Computed values

[r2SCAN] Na3Sc(BO3)2 (space group P21/c): calculated band-gap energy = 4.44 eV
[HSE06] NbS3-I (space group P-1): calculated band-gap energy = 1.09 eV; vs observed: band gap = 1.0 eV (photoconduction edge)
[r²SCAN+rVV10] Ba2Ag2HfSe5 (space group C2/m, monoclinic): D_calc = 6.70 g cm⁻³, E_hull (compound itself excluded from the hull) = 31 meV per atom, cohesive energy of the solid = 4.56 eV per atom
[r2SCAN] SrCu2O2 (space group I4_1/amd, tetragonal): net magnetic moment μ = 0.00 μB per atom
[AFQMC on cohesion (with the RPA's size correction)] KLiCdO2 (space group C2/m, monoclinic): cohesive energy from auxiliary-field quantum Monte Carlo = 3.32 eV per atom, relative correlation contribution to the cohesive energy = 47 %
[r2SCAN] Hf6NiAl2 (space group Ama2): calculated band-gap energy = 0.00 eV
[r2SCAN] HfOsGe (space group P-62m, hexagonal), (11-21) surface: surface formation energy = 1.81 J m-2
[PBEsol] Ti3Co4Cu (space group R-3m, rhombohedral): atomic volume = 12.0 Å^3/atom
[G0W0@r²SCAN (with r²SCAN's spin-orbit coupling added)] ZrP2O7 (space group Pnnm, orthorhombic): calculated direct bandgap Eg,dir (G0W0 with SOC) = 7.69 eV, calculated G₀W₀+SOC gap difference Eg(direct) − Eg(fundamental) = 0.00 eV
[the RPA on the spins' coupling (on r²SCAN+U's orbitals)] FeIn(BO3)2 (space group R-3, rhombohedral): FM stabilisation energy in the random-phase approximation (RPA) = -5 meV per magnetic atom
[r2SCAN] YFe2Ge2 (space group I4/mmm): maximum local magnetic moment = 2.77 μB, saturation magnetization = 0.74 T, absolute spin polarisation at the Fermi level = 4 %, magnetic energy difference ΔE = E_other − EFM (lowest-energy other order) = 33 meV per magnetic atom
[r2SCAN] GaP, (110) surface: surface formation energy = 0.91 J m-2; vs observed: surface energy = 1.5 J/m² (single crystal, (110) face, indentation bend fracture)
[r²SCAN+U+rVV10] BaV3O8 (space group P2_1/m, monoclinic): net magnetic moment μ = 0.00 μB per atom
[r2SCAN] ordered CuIn0.5Al0.5SeS (space group P1, triclinic): formation energy from the elements = -0.72 eV per atom
[r2SCAN] beta-GaAlO3: net magnetic moment μ = 0.00 μB per atom
[HSE06] zincblende MgSe: calculated band-gap energy = 3.62 eV; vs observed: band gap = 4.05 eV (zinc blende, 300 K)
[r2SCAN] MnFeGa (space group P6_3/mmc, hexagonal): magnetic energy difference ΔE = E_other − EFM (lowest-energy other order) = 29.5 meV per magnetic atom
[HSE06] Sr2Fe2O5 (space group Fmmm): calculated direct gap Eg^dir = 3.32 eV, D_calc = 4.97 g cm⁻³, E_hull (compound itself excluded from the hull) = 26 meV per atom; vs observed: Sr2Fe2O5 (Ima2): band gap = 2.0 eV (film, optical transmission edge)
[r2SCAN] NdFeRu (space group Imma, orthorhombic), (013) surface: surface formation energy = 1.51 J m-2
[r2SCAN] Pd5TlAs (space group P4/mmm): formation energy from the elements = -0.38 eV per atom
[r2SCAN] Th2TiAl3 (space group R-3m, rhombohedral), (02-21) surface: work function φ = 3.34 eV
[PBEsol] V2RuPt (space group Cmmm, orthorhombic): atomic volume = 13.5 Å^3/atom
[r2SCAN] Sc2Co (space group I4/mcm, tetragonal): D_calc = 4.40 g cm⁻³, E_hull (compound itself excluded from the hull) = 63 meV per atom, density of states at the Fermi energy = 0.97 per eV per atom
[r²SCAN+DMFT at 600 K with U = 3.1 eV] Mg2VO3 (space group P-3m1), u: 3.1, double counting: following, bands: r2scan, kelvin: 600: relative DMFT spectral weight of the magnetic ions at the poorer gap edge (taken as 0 for no gap or a gap set by a wide band) = 93 %